{"formula": "Sr2Nb5O9", "sg": "P4/mmm", "xc": "r2SCAN", "mass density [g/cc]": 6.28, "formation energy with respect to competing phases [meV/atom]": 17, "cohesion energy [eV per atom]": 6.62, "N(E_F) [per eV per atom]": 0.15}
{"formula": "Mg₂InPN₄", "sg": "No. 31", "xc": "HSE06", "calculated smallest direct gap [eV]": 3.24, "calculated E_g (with SOC) [eV]": 3.22}
{"formula": "V3Mo2B6", "sg": "Cmmm", "case": "(081) surface", "xc": "r2SCAN", "electron work function [eV]": 4.72}
{"formula": "TeSe₂", "sg": "No. 5", "xc": "diffusion Monte Carlo on cohesion (with LDA's fixed nodes)", "cohesive energy E_coh from diffusion quantum Monte Carlo [eV per atom]": 2.41}
{"formula": "rocksalt titanium monoxide", "xc": "r2SCAN", "bulk modulus [GPa]": 186}
{"formula": "Be2TeSe", "sg": "I-42d", "xc": "r2SCAN", "bulk modulus [GPa]": 68}
{"formula": "Bi₃FeO₆", "sg": "No. 36", "xc": "r2SCAN+U", "highest magnetic moment on any atom [μ_B]": 3.71, "μ_0M [T]": 0.00, "energy gain of the FM state over the most stable alternative spin configuration [meV per magnetic atom]": -3}
{"formula": "W2Si", "sg": "Fddd", "xc": "r2SCAN", "magnetization M [μB per atom]": 0.00}
{"formula": "Ti₆AuIn", "sg": "No. 200", "xc": "PBEsol", "G-modulus [GPa]": 70, "Young's modulus E [GPa]": 179}
{"formula": "L12 Mn₃Ir", "xc": "r2SCAN", "mass density [g/cc]": 10.66, "formation energy with respect to competing phases [meV/atom]": -57, "cohesion energy [eV per atom]": 4.57, "N(E_F) [per eV per atom]": 0.37, "experiment": "density 11070 kg/m³ (L12 (AuCu3 type))"}
{"formula": "FeCuAl", "sg": "P4/nmm", "xc": "PBEsol+DMFT at 600 K with a fixed double counting", "relative DMFT spectral weight of the magnetic ions at the poorer gap edge (taken as 0 for no gap or a gap set by a wide band) [%]": 0.00}
{"formula": "MgAl₁₀O₁₆", "sg": "No. 160", "xc": "r2SCAN+rVV10", "formation energy [eV per atom]": -3.32}
{"formula": "NH₄AlF₄ (ammonium tetrafluoroaluminate)", "sg": "No. 135", "xc": "HSE06", "calculated smallest direct gap [eV]": 9.45}
{"formula": "Al₂VO₅(0 0 1)", "sg": "No. 15", "xc": "r2SCAN", "surface formation energy [J/m2]": 1.57}
{"formula": "Al(SeH)Se", "sg": "Pm", "xc": "diffusion Monte Carlo on cohesion (with LDA's fixed nodes)", "cohesive energy E_coh from diffusion quantum Monte Carlo [eV per atom]": 3.40}
{"formula": "Hf3FeCo8", "sg": "R3m", "xc": "r2SCAN", "magnetization M [μB per atom]": 1.07}
{"formula": "epsilon-iron carbide(0001)", "xc": "r2SCAN", "electron work function [eV]": 5.10}
{"formula": "MgZr₅N₆", "sg": "No. 12", "xc": "r2SCAN", "mass density [g/cc]": 6.62, "formation energy with respect to competing phases [meV/atom]": 17, "cohesion energy [eV per atom]": 6.75, "N(E_F) [per eV per atom]": 0.26}
{"formula": "RbBaAg2Te4", "sg": "I4mm", "xc": "r2SCAN+rVV10", "G-modulus [GPa]": 16, "Young's modulus E [GPa]": 41}
{"formula": "MnFeGa", "sg": "P63/mmc", "case": "(10-11) surface", "xc": "r2SCAN", "electron work function [eV]": 4.15}
{"formula": "SmCu₄Hg", "sg": "No. 216", "xc": "r2SCAN", "volume [Å3/atom]": 15.6}
{"formula": "AgBiP₂S₆", "sg": "No. 2", "xc": "HSE06", "calculated smallest direct gap [eV]": 2.14, "calculated E_g (with SOC) [eV]": 1.56, "experiment": "band gap 1.7 eV (powder, 295 K, diffuse reflectance)"}
{"formula": "SrAl₂Se₄", "sg": "No. 66", "xc": "r2SCAN", "volume [Å3/atom]": 27.1}
{"formula": "BaBi6V4O20", "sg": "P-1", "xc": "HSE06", "calculated smallest direct gap [eV]": 4.37, "mass density [g/cc]": 6.50, "formation energy with respect to competing phases [meV/atom]": -16}